* W3VCN [Imm2], +3% biaxial strain in the (010) plane: PET-MAD-S 1.6 (machine-learned potential) (remark: without LO-TO splitting) top optical phonon 684 cm⁻¹
* ordered Mg0.5Zn0.5Te [No. 31]: SevenNet-l3i5 (machine-learned potential) volume 32.1 Å³ per atom
* WVCSi [No. 25]: LDA+SOC (remark: doubtful: it includes the strain energy of another functional's geometry) energy of formation -0.09 eV per atom
* Ru2Al3 [I4/mmm], +1% uniaxial strain along [100]: PET-OMat-S (machine-learned potential) lowest optical phonon at the zone centre (negative if imaginary) 140.3 cm⁻¹
* InSb3STe5 [No. 6]: rVV10 shear modulus (Hill average) 14.43 GPa, Young's modulus (Hill average) 37.67 GPa, Poisson's ratio (Hill average) 0.305
* ordered Mg0.5Cd0.5Se0.5Te0.5 [No. 160], under 4 GPa pressure: r²SCANh calculated band gap 2.17 eV
* NaBaBi [P4/nmm]: r2SCAN meta-GGA volume 37.2 Å³ per atom [lab value: NaBaBi (P-62m): volume 36.16 Å³/atom (diffraction)]
* VMoAs2 [P-3m1], on the lattice of VMoP2: LAK density of states within about 0.2 eV of the Fermi level 0.475 states/eV per atom, mean Fermi velocity 3.802 10⁵ m/s
* Cs2NaScH6 [Fm-3m]: DD-RSH-CAM calculated band gap 5.94 eV
* PtAg5 [No. 189]: DFT (PBEsol) elastic constant C33 226.0 GPa, elastic constant C44 33.76 GPa, Drude plasma energy (mean over directions) 6.886 eV, Drude plasma energy (in the basal plane) 6.996 eV, Drude plasma energy (along c) 6.661 eV, resistivity times mean free path, ρλ (mean over directions) 10.35 10⁻¹⁶ Ω m²
* Cd4SnSiO8 [I-4], on the lattice of Zn4SnSiO8: r2SCAN meta-GGA mean distance to the nearest neighbour 1.888 Å, mean distance from the Cd site to its 4 nearest neighbours 2.156 Å
* InAl4BP6 [No. 156]: DFT (PBEsol) mean electron mass 0.15 electron masses
* LiN3 [No. 166]: DFT-LDA mean electron mass 1.40 electron masses
* Sc5GaN6 [No. 10]: PET-OMAD-S (machine-learned potential) bulk modulus 194 GPa
* ordered InP0.5As0.5 [No. 156], lattice fixed to that of In2PSb: HSE06 hybrid DFT calculated smallest direct gap 0.154 eV
* Mg2NbAg3 [No. 123]: DFT (PBEsol) energy of formation -0.04 eV per atom
* Sc3In2YN6 [No. 38]: DFT (PBEsol) bulk modulus 188 GPa
* Cu3Au-type ZnPt3, lattice fixed to that of CoPt3: DFT (PBEsol) (remark: doubtful) density of states within about 0.2 eV of the Fermi level 0.837 states/eV per atom, mean Fermi velocity 4.322 10⁵ m/s
* TaMo2Si2C5 [P3m1]: HSE06 hybrid DFT lowest optical phonon at the zone centre (negative if imaginary) 63.81 cm⁻¹
* Ti3Mo2Si2C7 [No. 160], -2.25% (0001) biaxial strain: r2SCAN meta-GGA volume 11.9 Å³ per atom
* B11 TiAu [No. 129], uniaxially strained by +2.4% along [001], zero transverse strain: HSE06 hybrid DFT calculated band gap 0.00 eV
* BaCaIr2N2 [P-4m2]: PET-MAD-S 1.6 (machine-learned potential) lowest optical phonon at the zone centre (negative if imaginary) 51.80 cm⁻¹
* CaGeTe2 [R-3m], at 2 GPa: r2SCAN meta-GGA volume 28.7 Å³ per atom
* ScZrN [No. 187]: r2SCAN meta-GGA lattice constant a 3.189 Å, lattice constant c 10.85 Å, density 5.221 g/cm³, mean distance to the nearest neighbour 2.368 Å
* WMo2Se2Te4 [No. 156]: HISS calculated band gap 0.84 eV
* Co4NiPtGa6 [No. 139], under 10 GPa pressure: r²SCAN+SOC volume 11.6 Å³ per atom
* RbKAlF5 [No. 47], [010], [100] shear strain component = +4.5%: DFT (PBEsol) (remark: without LO-TO splitting) top optical phonon 621 cm⁻¹
* Ta5W3 [No. 123]: HSE06 hybrid DFT energy of formation -0.08 eV per atom
* ordered Ga0.75Al0.25P0.25As0.75 [No. 160], +2.4% (11-20) biaxial strain: DFT (PBEsol) volume 22.8 Å³ per atom
* Ba2LiO2Br [No. 166], lattice fixed to that of Sr2LiO2Br: DFT (PBEsol) (remark: without LO-TO splitting) top optical phonon 973 cm⁻¹
* NbRuSi [No. 187], +2% (10-10) biaxial strain: BLYP density of states within about 0.2 eV of the Fermi level 0.628 states/eV per atom, mean Fermi velocity 4.554 10⁵ m/s, energy relative to the unstrained cell 11.00 meV/atom, mean in-plane stress, positive in tension 5.388 GPa
* Ti6CSb [No. 148]: r2SCAN meta-GGA density of states within about 0.2 eV of the Fermi level 0.579 states/eV per atom